Calculated properties

Al3P2As (space group No. 156) by DFT (PBEsol) -> lattice constant a 3.917 Å, lattice constant c 9.595 Å, density 2.836 g/cm³, mean distance to the nearest neighbour 2.382 Å, shortest distance from P to its first shell of neighbours 2.369 Å, longest distance from P to its first shell of neighbours 2.387 Å
Y3In4AlN8 (space group C222), +4.5% uniaxial strain along [100], other dimensions held by HSE06@PBE -> calculated smallest direct gap 1.577 eV
ZrCoAs (space group No. 216) by PET-OMat-S (machine-learned potential) -> longitudinal speed of sound in a polycrystal 5.698 km/s, transverse speed of sound in a polycrystal 3.329 km/s, elastic Debye temperature 431.2 K
μ-Nb7Co6 by DFT (PBEsol) -> density of states within about 0.4 eV of the Fermi level 1.067 states/eV per atom
Nb (space group Im-3m), +2% biaxial strain in the (001) plane, other dimensions held by DFT (PBEsol) -> mean distance to the nearest neighbour 2.870 Å, shortest distance from Nb to its first shell of neighbours 2.870 Å, longest distance from Nb to its first shell of neighbours 2.870 Å
V2O2Se (space group I41md), at 1.5 GPa by DFT (PBEsol) -> change in volume -3.200 %
TaSbO5 (space group No. 107), at 5 GPa by PET-MAD-S 1.6 (machine-learned potential) -> volume 17.6 Å³ per atom
CaMgAsBr (space group No. 25) by HSE06 hybrid DFT -> calculated smallest direct gap 2.053 eV
2H delafossite CuGaO2 by DFT-LDA -> volume 10.7 Å³ per atom; vs experimental value: CuGaO2 (R-3m): volume = 11.32 Å³/atom (diffraction)
IrCo2Al (space group No. 123) by SCAN -> density of states within about 0.2 eV of the Fermi level 0.773 states/eV per atom, mean Fermi velocity 3.323 10⁵ m/s, spin polarisation near the Fermi level -7.73 %, largest spin moment on one atom 1.316 μB
KLaSiS4 (space group No. 11), +1.2% biaxial strain in the (001) plane by r2SCAN meta-GGA -> longest distance from Si to its first shell of neighbours 2.130 Å, strain normal to the (001) plane -0.698 %
RuTiS4 (space group No. 65) by PET-OMat-S (machine-learned potential) -> bulk modulus 94 GPa
ZnCdTe2 (space group No. 115), +3.6% biaxial strain in the (001) plane by r2SCAN meta-GGA -> volume 32.3 Å³ per atom
CoNiAs2 (space group No. 164), -2.4% uniaxial strain along [11-20], other dimensions held by PW91 -> density of states within about 0.2 eV of the Fermi level 0.653 states/eV per atom, mean Fermi velocity 4.411 10⁵ m/s
CdZn4S5 (space group No. 160), +2.4% biaxial strain in the (0001) plane, other dimensions held by Stillinger-Weber (force field) -> energy relative to the unstrained cell 13.93 meV/atom, mean in-plane stress, positive in tension 4.446 GPa
NbWS4, two-dimensional (2D) nanosheet, +2% uniaxial strain in its plane, at right angles to a shortest lattice vector, other dimensions held by DFT (PBEsol) -> work function 5.99 eV